PBEsol+D3 predicts that InGa2Bi3 (P3m1) (+1.6% biaxial strain in the (0001) plane) has a density of states within about 0.2 eV of the Fermi level of 0.116 states/eV per atom. DFT-PBE gives a sheet of Ta2PdS6 (+1.5% biaxial strain in its plane) a density of states within about 0.2 eV of the Fermi level of 0.090 states/eV per atom, an energy relative to the unstrained cell of 5.182 meV/atom and a mean in-plane stress, positive in tension of 1.703 N/m. DFT-PBEsol predicts that B₂NP (R-3m, No. 166) has a lowest optical phonon at the zone centre (negative if imaginary) of -659.5 cm⁻¹. DFT (r2SCAN) predicts that ordered Hf₀.₂₅Zr₀.₅Ti₀.₂₅O₂ (I-42m, No. 121) (+3% strain along [100], no Poisson relaxation) has a mean distance to the nearest neighbour of 1.993 Å, a shortest distance from Zr to its first shell of neighbours of 2.066 Å and a longest distance from Zr to its first shell of neighbours of 2.083 Å. HSE06@PBE predicts that NaGaSi2O6 (C2/c) (+0.75% uniaxial strain along [100]) has a theoretical smallest direct gap of 5.970 eV. PBE+D3(BJ) predicts that NbSnSe₄ (P2/m, No. 10) has a mean distance from the Se site to its 3 nearest neighbours of 2.682 Å. DFT (LDA) predicts that PtCuAl₂ (P2/m, No. 10) (biaxially strained by -3% in the (001) plane) has a density of states within about 0.2 eV of the Fermi level of 0.356 states/eV per atom, a mean Fermi velocity of 6.875 10⁵ m/s, an energy relative to the unstrained cell of 25.93 meV/atom and a mean in-plane stress, positive in tension of -10.67 GPa. DFT-PBE gives Be₃ZnO₄ (I-42m, No. 121) (biaxially strained by +1.5% in the (001) plane) a mean electronic relative permittivity of 3.455, a long-wavelength refractive index (mean over directions) of 1.859 and a birefringence (extraordinary less ordinary index) of -0.005. PBE0@PBE predicts that a 2D form of BiSb₅Se₃Te₆ has an ionization energy of 5.40 eV. DFT (LDA) predicts that Ge3Br2I4 (P-3m1) has a volume of 31.3 Å³/atom. When unstrained BN (phase not stated) is measured, the band gap is 6.4 eV (300 K, indirect). B3PW91 predicts that w-BN (P63mc) (-2.25% biaxial strain in the (0001) plane) has a theoretical band gap of 6.82 eV. In the lab, unstrained MoN (hexagonal) shows a density of 9.18 g/cm³ (theoretical density). DFT-PBE gives NiAs-type MoN (P63/mmc) (+0.5% biaxial strain in the (0001) plane) a lattice constant a of 2.869 Å, a lattice constant c of 5.673 Å, a density of 9.029 g/cm³, a mean distance to the nearest neighbour of 2.181 Å, a shortest distance from N to its first shell of neighbours of 2.181 Å and a longest distance from N to its first shell of neighbours of 2.181 Å. DFT (r2SCAN) gives a sheet of HfTiS4 a mean in-plane Young's modulus of the sheet of 84.75 N/m. r2SCAN+rVV10 predicts that AlNbBi₂Cl₂ (P2/m, No. 10) has a theoretical band gap of 0.00 eV. In experiments on unstrained NaCrSe2 (R-3m), the saturation moment per atom is 0.75 μB (single crystal, in a saturating field, 2 K, SQUID magnetometry). mBJ gives NaCrSe₂ (R-3m, No. 166) (biaxially strained by +2% in the (0001) plane) a net moment of 0.75 μB/atom. PET-OMAD-S (machine-learned potential) predicts that Ge₂SiN₄ (Cc, No. 9) has a volume of 10.7 Å³/atom. PET-OMat-S (machine-learned potential) gives A15 Ta₃Si (Pm-3n, No. 223) (uniaxial strain ε = +1.5% along [110]) an energy relative to the unstrained cell of 2.379 meV/atom and a uniaxial stress, positive in tension of 3.028 GPa. Experimentally, LaAlO3 (R-3c) has a formation enthalpy of -3588 kJ/mol for La2Al2O6 (298 K). DFT (LDA) gives rhombohedral LAO (R-3c, No. 167) (remark: doubtful: it includes the strain energy of another functional's geometry) an energy of formation of -3.71 eV/atom. DFT (r2SCAN) gives ordered Mg₀.₃₇₅Zn₀.₆₂₅S (Pm, No. 6) (biaxially strained by +2% in the (100) plane) a hole mass (harmonic mean over directions) of 0.568 m_e, an energy relative to the unstrained cell of 5.831 meV/atom and a mean in-plane stress, positive in tension of 2.284 GPa. MACE-MPA-0 (machine-learned potential) gives HfZrCN (R3m) (-2.4% biaxial strain in the (0001) plane) an energy relative to the unstrained cell of 26.31 meV/atom and a mean in-plane stress, positive in tension of -14.74 GPa. EAM (force field) gives Ni₂CoPd (P4/mmm, No. 123) a shear modulus (Hill average) of 55.68 GPa, a Young's modulus (Hill average) of 149.3 GPa, an elastic constant C11 of 255.0 GPa, an elastic constant C12 of 85.72 GPa, an elastic constant C13 of 136.8 GPa and an elastic constant C33 of 181.7 GPa. DFT-PBEsol gives rutile hafnia (remark: doubtful) an energy relative to the fluorite structure of -18.34 meV/atom. DFT-PBEsol gives a 2D form of tungsten telluride (ε_biax = +0.8% in plane) a work function of 4.49 eV. DFT-PBEsol predicts that Ba₃ZrTi₂O₉ (P-3m1, No. 164) has a shear modulus (Hill average) of 108.5 GPa, a Young's modulus (Hill average) of 269.3 GPa, an elastic constant C11 of 318.7 GPa, an elastic constant C12 of 101.7 GPa and an elastic constant C13 of 100.8 GPa.